First-principles data

Calculations on MnO3 in P4/mmm, tetragonal with r2SCAN+U yield a modulus of rigidity (G) of 41 GPa and an elastic modulus of 112 GPa. With r2SCAN, we obtain for Mg3Pt in P63/mmc a volume of 18.9 Å3/atom. When it is measured, the volume is 18.87 Å³/atom (diffraction). With rev-vdW-DF2, we obtain for BS2ClF6 in P1, triclinic a magnetic moment of 0.00 Bohr magnetons per atom. With r2SCAN+rVV10, we obtain for RbRuO3 in Pm-3m, cubic a density of 6.46 g/cm^3, a formation energy ΔEcp relative to the most competing phases of 93 meV/atom and a crystal binding energy relative to isolated atoms of 4.54 eV/atom. Calculations on Sr3P2 in Pnma with r2SCAN yield a magnetic moment of 0.00 Bohr magnetons per atom. With r2SCANh, we obtain for NaLiMgSe2 in P3m1, trigonal a magnetic moment of 0.00 Bohr magnetons per atom. With HSE06, we obtain for ErAgTe2 in P3m1 (remark: 4f levels left out) a calculated E_gap of 1.73 eV. Calculations on spinel Co2TiO4 in Fd-3m, cubic (element: Co) with r2SCAN+U+rVV10 yield a principal EFG component Vzz at Co of 10.48 10²¹ V/m², a cobalt quadrupole asymmetry parameter of 0.04, a ⁵⁹Co quadrupole coupling constant of 106.48 MHz and a resonance frequency of the highest NQR transition of ⁵⁹Co of 22.81 MHz. Calculations on NaMnO2 in I-42d, tetragonal with r2SCAN yield a volume of 11.9 Å3/atom. In experiments on NaMnO2 (C2/m), the volume is 10.70 Å³/atom (diffraction). Calculations on NaGd3F10 in R3, rhombohedral with PBE yield a density of 6.14 g/cm^3, a formation energy ΔEcp relative to the most competing phases of 116 meV/atom and a crystal binding energy relative to isolated atoms of 5.45 eV/atom. Calculations on BaBe(BF4)F3 in R3m, rhombohedral with r2SCAN yield a volume of 13.8 Å3/atom. With r2SCAN, we obtain for K2PtIn in I-42m, tetragonal a volume of 34.2 Å3/atom. Calculations on Rb2CaMgH6 in Fm-3m, cubic with r2SCAN yield a ΔEf of -0.41 eV/atom. With HSE06, we obtain for TlVCl3 in P63/mmc, hexagonal a ΔEf of -1.58 eV/atom. With r2SCAN+U, we obtain for Mn2(CO3)(SeO3) in Pmn21 a largest atomic magnetic moment of 4.21 μ_B, a saturation magnetization of 0.00 T and a magnetic energy difference ΔE = E_other − EFM (lowest-energy other order) of -19 meV per magnetic atom. With r2SCAN+D4, we obtain for (SCl3)(AsF6) in P63 a magnetic moment of 0.00 Bohr magnetons per atom.